Computed values

At the r2SCAN meta-GGA level, Cu6NSi2 [No. 225] shows a density of 7.061 g/cm³, a mean distance to the nearest neighbour of 2.129 Å, a lattice constant a of 7.517 Å and a mean distance from the Cu site to its first shell of neighbours of 1.977 Å.
At the r2SCAN meta-GGA level, AgInTi5Zr [No. 25] shows a density of 6.348 g/cm³, a mean distance to the nearest neighbour of 2.659 Å, a lattice constant a of 5.234 Å, a lattice constant b of 5.261 Å, a lattice constant c of 5.255 Å and a mean distance from Zr to its 14 nearest neighbours of 3.064 Å.
According to r2SCAN meta-GGA, LaLu3S8 [P1] has a density of 5.571 g/cm³, a mean distance to the nearest neighbour of 2.493 Å, a lattice constant a of 4.883 Å, a lattice constant b of 7.800 Å, a lattice constant c of 8.449 Å and a mean distance from the La site to its 7 nearest neighbours of 2.907 Å.
According to HSE06 hybrid DFT, BeBr5CsMg [No. 1] has a density of 3.291 g/cm³, a mean distance to the nearest neighbour of 2.449 Å, a lattice constant a of 6.043 Å, a lattice constant b of 6.466 Å, a lattice constant c of 8.284 Å and a mean distance from the Br site to its first shell of neighbours of 2.240 Å.
According to HSE06 hybrid DFT, Al2GeN4Zn [No. 82] has a density of 4.754 g/cm³, a mean distance to the nearest neighbour of 1.895 Å, a lattice constant a of 4.418 Å, a lattice constant c of 8.877 Å and a mean distance from the Al site to its 4 nearest neighbours of 1.888 Å.
According to r2SCAN meta-GGA, Al2NbO8Ta [No. 71] has a density of 6.113 g/cm³, a mean distance to the nearest neighbour of 1.939 Å, a lattice constant a of 5.974 Å, a lattice constant b of 6.380 Å, a lattice constant c of 6.497 Å and a mean distance from Nb to its 6 nearest neighbours of 1.981 Å.
According to r2SCAN meta-GGA, CaNSbY2 [No. 123] has a density of 5.339 g/cm³, a mean distance to the nearest neighbour of 2.587 Å, a lattice constant a of 4.762 Å, a lattice constant c of 4.851 Å and a mean distance from the Y site to its 2 nearest neighbours of 2.381 Å.
According to r2SCAN meta-GGA, ZrRh [Pnma] has a density of 8.911 g/cm³, a mean distance to the nearest neighbour of 2.602 Å, a lattice constant a of 6.151 Å, a lattice constant b of 4.476 Å, a lattice constant c of 5.256 Å and a mean distance from the Rh site to its 12 nearest neighbours of 2.994 Å. In experiments on ZrRh (Pnma), a = 6.63, b = 4.41, c = 5.38 Å (diffraction, on the paper's own axes).
At the r2SCAN meta-GGA level, FeNbTi [No. 74] (remark: doubtful) shows a density of 7.128 g/cm³, a mean distance to the nearest neighbour of 2.633 Å, a lattice constant a of 4.978 Å, a lattice constant b of 5.259 Å, a lattice constant c of 6.999 Å and a mean distance from the Ti site to its 6 nearest neighbours of 2.555 Å.
According to r2SCAN meta-GGA, C8PbSi7 [No. 160] has a density of 4.629 g/cm³, a mean distance to the nearest neighbour of 1.896 Å, a lattice constant a of 3.153 Å, a lattice constant c of 62.49 Å and a mean distance from the Pb site to its 4 nearest neighbours of 2.163 Å.
At the r2SCAN meta-GGA level, In2S2Te2Y [No. 8] shows a density of 5.292 g/cm³, a mean distance to the nearest neighbour of 2.780 Å, a lattice constant a of 13.51 Å, a lattice constant b of 4.101 Å, a lattice constant c of 7.330 Å and a β of the conventional cell of 99.61 °.
At the HSE06 hybrid DFT level, Be2Cd2STe3 [No. 156] shows a density of 5.184 g/cm³, a mean distance to the nearest neighbour of 2.519 Å, a lattice constant a of 4.149 Å, a lattice constant c of 14.13 Å and a mean distance from the Be site to its 4 nearest neighbours of 2.470 Å.